DFT results

| Formula | Space group | Case | measured | Method | Remark | Calculated bandgap [eV] |
|---|---|---|---|---|---|---|
| Ti6AlPb | P-3m1 | - | - | HSE | - | 0.00 |
| (10-10)-oriented WRu5 surface | P-62m | 16.3 Å thick | - | GGA-PBEsol | - | 0.00 |
| LaY4Al2 | R-3m | (11-20) surface, 8.0 Å film | - | HSE12s | - | 0.00 |
| (11-20)-oriented Ag3Cu surface | R-3m | 12.7 Å thick | - | HSE | - | 0.00 |
| Sr3Co2O4Cl2 | - | slab cut parallel to the (101) plane, approximately 8 Å thick, with Fe on the outermost Co sites | - | HSE | doubtful | 1.80 |
| (11-20)-oriented ordered Hf0.5Zr0.5As0.5P0.5 surface | P-3m1 | 3.7 Å thick | - | HSE | - | 0.00 |
| (100)-oriented CaRh2GeP surface | I4mm | 10.1 Å thick | - | HSE | - | 0.00 |
| CsAgBr2 | P4/nmm | - | - | r²SCAN+rVV10 | - | 2.38 |
| IrAu5 | P-1 | - | - | LDA | - | 0.00 |
| (001)-oriented Li2O surface | P42/mnm | 4.6 Å thick | bulk Li2O (Fm-3m): band gap = 8.0 eV | GW (G₀W₀@PBEsol) | - | 5.05 |
| ordered Ba0.5Sr0.5LaCuS3 | Amm2 | - | - | HSE | - | 2.34 |
| Co5Ni7B4 | P1 | - | - | HISS | - | 0.00 |
| ZnSbI | Cmcm | - | - | r²SCAN+D3(BJ) | - | 0.81 |
| Nb2Sn | I4/mmm | (001) surface, 18.1 Å film | - | LDA | - | 0.00 |
| Y2CuAl3 | P3m1 | - | - | HISS | - | 0.00 |
| Mo2RuNi | I4/mmm | (100) surface, 3.8 Å film | - | HISS | - | 0.00 |
| Sc2AsSe | - | slab cut parallel to the (11-20) plane, t_film ≈ 10 Å, surface ∥ parent {110}_cubic, outermost Sc → Lu | - | HSE | - | 0.00 |
| (11-20)-oriented hexagonal perovskite RbCoCl3 surface | P63/mmc | 10.4 Å thick | - | HSE | doubtful: the cell's symmetry or starting geometry may have kept it from a lower structure | 3.66 |
| (001)-oriented MgB2C2 surface | Pnnm | 5.5 Å thick | - | HSE | - | 1.95 |
| (11-20)-oriented ordered Ga0.6Al0.4P0.2Sb0.8 surface | R3m | 8.5 Å thick | - | AM05 | - | 0.86 |
| Al2Se3 | - | slab cut parallel to the (110) plane, approximately 7 Å thick, with Te on the outermost Se sites | - | HSEsol | - | 2.57 |
| (110)-oriented Y2ZnAl surface | Fm-3m | 7.5 Å thick | - | HISS | - | 0.00 |
| (110)-oriented CdSbSe2I surface | C2/m | 7.9 Å thick | - | HISS+SOC | - | 2.66 |
| Sc6Zr2Ag | P-62m | - | - | HSE | - | 0.00 |